## B19 AuCd [Pmma]
DFT (r2SCAN) results
atomic volume: 18.8 Å³ per atom
experiment: volume = 18.27 Å³/atom (diffraction)

## AgTaSe3 [Cmcm]
r2SCAN+rVV10 results
atomic volume: 21.0 Å³ per atom

## BaTiSi3O9 [P-6c2]
hybrid DFT (HSE06) results
computed E_gap: 5.08 eV

## LiMgPS4 [I-4]
DFT (r2SCAN) results
ρ_calc: 1.98 g/cm^3
energy relative to competing phases: 18 meV atom⁻¹
energy of cohesion: 3.63 eV atom⁻¹

## L12 NbRu3
anisotropic Eliashberg theory in PBEsol results
superconducting transition temperature from anisotropic Eliashberg theory: 7.1 K
experiment: superconducting temperature = 16 K (cubic, synthesised at 10 GPa, 1350 C)

## Tl2O [P-3m1]
DFT (r2SCAN) results
enthalpy of formation: -0.66 eV atom⁻¹
experiment: Tl2O (hexagonal, R-3m): formation enthalpy = -178 kJ/mol, or -0.615 eV/atom (298 K)

## Th2RhAu [P21/m], wavelength: 633, thickness: 10
r2SCAN, for the best-conducting or the mean polarisation results
remark: above a zero of ε1 at 2.75 eV that is too damped to count
lowest plasmon energy for the electric field along the most conductive direction or averaged over directions: 13.31 eV

## Na2Au [I4/mcm]
DFT (r2SCAN) results
atomic volume: 24.9 Å³ per atom
experiment: volume = 25.31 Å³/atom (diffraction)